Measurements on unstrained ZrO2 (monoclinic, P21/c) find a highest zone-centre phonon of 757 cm⁻¹ (highest Raman-active mode, Raman spectroscopy). According to DFT-PBEsol, ferroelectric orthorhombic ZrO2 (-0.5% biaxial strain parallel to (010)) (remark: without LO-TO splitting) has a maximum zone-center phonon frequency (no LO-TO splitting) of 713 cm⁻¹. When CuGaS0.5Se1.5 (alloy, I-42d) is measured, the band gap is 1.87 eV (experimental value quoted from Samanta). According to HISS, monoclinic Cu2Ga2Se3S in C2 has a theoretical lowest direct bandgap of 2.183 eV. According to DFT (r2SCAN), orthorhombic Pt3Cu2Ge in Cmmm has a softest optical mode frequency at q = 0 (negative if unstable) of 31.63 cm⁻¹. In experiments on Cs2SnCl2I2 (I4/mmm), the optical gap is 2.62 eV (powder, diffuse reflectance). At the DFT (LDA) level, tetragonal Cs2SnCl2I2 in I4/mmm shows a theoretical bandgap of 1.11 eV. According to DFT (r2SCAN), monoclinic MgCu2SiSe3Te in Cm has a formation energy from the elements of -0.55 eV/atom. At the DFT (LDA) level, tetragonal La2AgCu in P4/mmm shows a theoretical bandgap of 0.00 eV. At the r2SCAN+rVV10 level, orthorhombic SrLa2O4 in Cmcm shows a theoretical lowest direct bandgap of 3.120 eV. According to HISS+SOC, orthorhombic Cd4STe3 in Pmm2 has a theoretical bandgap of 1.43 eV.